r2SCAN+D3(BJ)-ATM run on Mg5Pd4Sn [P4/mmm], (110) surface, 6.6 Å film finished: theoretical energy band gap = 0.0 eV
PBEsol run on Au1 Cu1 O2 [No. 194], (101̄0) surface, 7.7-Å-thick slab finished: theoretical energy band gap = 0.0 eV
HSE06 run on Ca5 Mg4 Y1 [No. 123], (110) surface, 10.9-Å-thick slab finished: theoretical energy band gap = 0.0 eV
HISS run on Cu1 Rb2 Se4 Ta1 [No. 70], (010) surface, 10.4-Å-thick slab finished: theoretical energy band gap = 2.4 eV
HSE06 run on Li2 Na2 Np1 O5 [No. 8] finished: theoretical energy band gap = 4.1 eV
HSE06 run on ZrCuAl [P-62m], (10-10) surface, 17.0 Å film finished: theoretical energy band gap = 0.0 eV
r2SCAN+rVV10 run on orthorhombic SiP₂ [No. 62], isolated sheet, 2 ML finished: theoretical energy band gap = 1.6 eV; vs experiment: bulk SiP2 (Pnma): optical gap = 2.06 eV (5.5 K, A-exciton photoluminescence)
HSE06 run on C3 N6 Sc1 Y1 [No. 8] finished: theoretical energy band gap = 3.2 eV
LDA (VWN) run on Zr3Te, (110) film, about 10 Å thick, with Se for the outermost Te finished: theoretical energy band gap = 0.0 eV
PBEsol run on BeCuS2 [P-4m2] finished: theoretical energy band gap = 0.0 eV
LDA run on Ca1 Co2 P1 Si1 [No. 107], (100) surface, 5.7-Å-thick slab finished: theoretical energy band gap = 0.0 eV
r2SCAN run on Ba2NiGe [R3m], (11-20) surface, 6.4 Å film finished: theoretical energy band gap = 0.0 eV
HSE06 run on Al3 As8 Ga1 In6 P2 [No. 5] finished: theoretical energy band gap = 1.3 eV
HSE06 run on O7 Sb2 Te2 [No. 12] finished: theoretical energy band gap = 3.5 eV
HSEsol run on Ba2 Cu1 P1 Pd6 [No. 166], (112̄0) surface, 6.8-Å-thick slab finished: theoretical energy band gap = 0.0 eV
rVV10 run on Hf2 S1 Se5 Sn1 [No. 8] finished: theoretical energy band gap = 0.0 eV
HSE06 run on Pd3 Sc2 Zr1 [No. 123], (110) surface, 9.1-Å-thick slab finished: theoretical energy band gap = 0.0 eV
HSE12 run on Al1 Ti2 W1 [No. 225], (110) surface, 8.9-Å-thick slab finished: theoretical energy band gap = 0.0 eV
BEEF-vdW run on ScS [P63/mmc], (11-20) surface, 9.0 Å film finished: theoretical energy band gap = 0.0 eV; vs experiment: bulk ScS (Fm-3m): band gap = 0 eV (a metal, no gap)
r2SCAN run on Cd5 S3 Se2 [No. 71] finished: theoretical energy band gap = 0.2 eV
HSE06 run on Cu2 Hf3 Rh1, (110) thin film, ~9 Å thick ({110} of the parent cubic lattice) finished: theoretical energy band gap = 0.0 eV
HSE06 run on Co3 Si1 [No. 140], (101) surface, 8.0-Å-thick slab finished: theoretical energy band gap = 0.0 eV; vs experiment: bulk Co3 Si1 (phase not stated): band gap = 0 eV (metallic, no gap)
PBEsol run on In2 La1 Mg1 Pd4 [No. 166], (112̄0) surface, 4.5-Å-thick slab finished: theoretical energy band gap = 0.0 eV
MS0 run on Mo1 Ru3 [No. 194] finished: theoretical energy band gap = 0.0 eV
HISS+SOC run on Au4 Si1, (110) thin film, approximately 8 Å thick, with Cd on the outermost Au sites finished: theoretical energy band gap = 0.0 eV
r2SCAN0 run on Ca3 Se1 Te2 [No. 164] finished: theoretical energy band gap = 3.2 eV
r2SCAN run on Ge4 Mo1 Nb1 [No. 12], (100) surface, 12.5-Å-thick slab finished: theoretical energy band gap = 0.0 eV
HISS run on H2 O6 P2 Zr1 [No. 147], isolated sheet, 2 ML finished: theoretical energy band gap = 7.4 eV
HSE06 run on Al2 Au2 Y1 [No. 139], (100) surface, 4.1-Å-thick slab finished: theoretical energy band gap = 0.0 eV
LDA run on Te2 Zr1 [No. 12] finished: theoretical energy band gap = 0.0 eV
PBE0 run on K2 O1 [No. 136] finished: theoretical energy band gap = 2.5 eV
HSE06 run on Ge2 Ni1 Pt1 Rh2 [No. 115] finished: theoretical energy band gap = 0.0 eV